First-principles data

crystal	space group	case	lab value	functional	remark	result
ordered In0.75Ga0.25Se	I-42m	+1% equibiaxial strain in (001)	-	DFT-LDA	without LO-TO splitting	highest Γ-point phonon frequency 254 cm^-1
Mg3FeF8	Cmmm	-	-	MACE-MPA-0 (machine-learned potential)	-	G_VRH 44.33 GPa; E_VRH 113.6 GPa
Cr2S2Se	-	sheet	-	DFT (PBE)	-	WF 5.1 eV
Si6GeC5	P31m	-	-	LAK	doubtful	conduction-band effective mass 0.33 mₑ
LiBiVO4	Imma	-	-	PBE+U	-	V/N 14 Å³ per atom
B3P2Sb	Imm2	-	-	revPBE+D3(BJ)	-	polycrystalline transverse sound velocity 5.542 km/s; Θ_D (elastic) 770.4 K
VN	P63/mmc	-	-	r2SCAN+rVV10	-	density of electronic states g(E) within roughly 0.4 eV on either side of the Fermi level 0.445 states/eV per atom
ordered Ge0.25Si0.75	R3m	-2% equibiaxial strain in (0001)	Ge0.25Si0.75 (diamond-type random alloy, Fd-3m): highest zone-centre phonon = 502 cm⁻¹ (film, 300 K, Raman scattering)	Tersoff (force field)	without LO-TO splitting	highest Γ-point phonon frequency 542 cm^-1
Pb2InNbO6	Amm2	-	-	HSE06@PBE	-	computed lowest direct bandgap 4.021 eV
PbCaFeBiO6	F-43m	-	-	DFT (PBE)	-	highest spin magnetic moment among all atomic sites 2.409 μB
ordered Sn0.5Si0.5O2	C222_1	-	-	HSE06@PBE	-	computed band-gap energy 4.7 eV
YInN2	P4/mmm	-	-	PET-MAD-S 1.6 (machine-learned potential)	without LO-TO splitting	highest Γ-point phonon frequency 462 cm^-1
ErTlTe2	R-3m	-	-	DFT (PBEsol)	-	net spin moment 0.7 μ_B/atom
ordered YTa0.5Nb0.5O4	P-4m2	-0.5% equibiaxial strain in (100)	-	DFT (PBEsol)	-	unit-cell parameter c 10.91 angstrom; ρ_calc 5.550 g/cm^3; nearest-neighbor distance averaged over all atoms 2.005 angstrom; shortest center-to-vertex distance in the O coordination polyhedron 1.951 angstrom; maximum first-shell O–neighbour separation r_max 2.141 angstrom; ε_zz (z normal to the (100) plane) 0.329 %
InGaAl2O6	R3	-	-	r2SCAN+D3(BJ)	-	computed lowest direct bandgap 4.257 eV
LiNbO3-type TiFeO3	-	5 GPa	-	revPBE	-	net spin moment 0.8 μ_B/atom
Sr2NiCoO6	P4/mmm	-2.4% equibiaxial strain in (100)	-	PET-OMat-S (machine-learned potential)	-	E(ε) − E(0) 10.21 meV per atom; average in-plane normal stress (+ tensile, − compressive) -6.042 GPa
TaAs	P6_3/mmc	-	-	SevenNet-l3i5 (machine-learned potential)	-	V/N 18 Å³ per atom
A15 Cr3Si	-	-	a = 4.56 Å, density = 6.4 g/cm³ (cubic, 298 K)	DFT (PBE)	-	a-axis length 4.519 angstrom; ρ_calc 6.626 g/cm^3; nearest-neighbor distance averaged over all atoms 2.326 angstrom; shortest center-to-vertex distance in the Si coordination polyhedron 2.526 angstrom; maximum first-shell Si–neighbour separation r_max 2.526 angstrom
TiNbO4	Cmmm	under uniaxial strain of -2.25% in the [100] direction, other dimensions fixed	-	DFT (PBEsol)	-	density of electronic states g(E) within roughly 0.2 eV on either side of the Fermi level 0.554 states/eV per atom; E(ε) − E(0) 9.445 meV per atom; uniaxial stress (+ tensile, − compressive) -12.58 GPa
WSe2	-	sheet, on the lattice of WS2	-	DFT (PBE)	-	electron affinity (EA) 3.5 eV
fluorite CdF2	-	in the CaF2 lattice	unstrained CdF2 (Fm-3m): highest zone-centre phonon = 315 cm⁻¹ (300 K, Raman scattering)	PBE+D3	without LO-TO splitting	highest Γ-point phonon frequency 288 cm^-1
NbVO5	Cm	+1.2% equibiaxial strain in (010)	-	DFT (PBEsol)	doubtful	unit-cell parameter c 4.058 angstrom; shortest center-to-vertex distance in the V coordination polyhedron 1.589 angstrom
wurtzite MgTe	P6_3mc	-2.4% equibiaxial strain in (0001)	-	SevenNet-0+D3(BJ) (machine-learned potential)	-	E(ε) − E(0) 7.175 meV per atom; average in-plane normal stress (+ tensile, − compressive) -1.574 GPa
As2Te2O	R3m	-	-	SevenNet-l3i5+D3(BJ) (machine-learned potential)	-	V/N 21 Å³ per atom
bcc Mo	-	-	-	LDA (VWN)	-	density of electronic states g(E) within roughly 0.2 eV on either side of the Fermi level 0.634 states/eV per atom; mean carrier speed at the Fermi energy 7.826 10⁵ m/s
AgCu5Sb2	Amm2	-2% biaxial strain in the (001) plane	-	DFT (PBE)	-	maximum first-shell Sb–neighbour separation r_max 3.363 angstrom; ε_zz (z normal to the (001) plane) 3.403 %
simple cubic Bi	-	-	Bi (α-As type, R-3m): Poisson's ratio = 0.33	DFT (PBE)	-	elastic stiffness c44 5.53 GPa; Hill-averaged Poisson ratio 0.337
ordered Ta0.25Nb0.75P	C2	+1.5% equibiaxial strain in (001)	-	PET-OMat-S (machine-learned potential)	-	E(ε) − E(0) 8.704 meV per atom; average in-plane normal stress (+ tensile, − compressive) 5.711 GPa
CrB4	Immm	-	-	DFT (PBEsol)	-	formation energy -0.3 eV atom⁻¹
beta-tin-type InSb	I-4m2	-1% biaxial strain in the (001) plane	-	DFT-LDA	-	density of electronic states g(E) within roughly 0.2 eV on either side of the Fermi level 0.412 states/eV per atom; mean carrier speed at the Fermi energy 11.67 10⁵ m/s
CuAu-ordered Al0.5Ga0.5As	P-4m2	uniaxial strain ε = +0.5% along [100]	-	GFN1-xTB (tight binding)	-	V/N 23 Å³ per atom